{"compound": "double perovskite Ba2ScNbO6", "method": "hybrid DFT (HSE06)", "average volume per atom [Å3/atom]": 14}
{"compound": "Ti3Ag", "space_group": "Pm-3n", "method": "DFT (PBEsol)", "average volume per atom [Å3/atom]": 16, "observed": "Ti3Ag (P4/mmm): volume 17.31 Å³/atom (diffraction)"}
{"compound": "Sc3Al2N5", "space_group": "R-3m", "system": "+2% equibiaxial strain in (0001)", "method": "evGW0@r²SCAN", "calculated band gap [eV]": 1.8}
{"compound": "In5GaTe4", "space_group": "C2/m", "method": "DFT (r2SCAN)", "DOS within ~0.4 eV of EF [states/eV per atom]": 0.305, "highest zone-center phonon frequency of the computed cell [cm^-1]": 121.1, "mixing energy relative to In3Te2 and Ga3Te2 in the R-3m structure [meV per atom]": 4.661}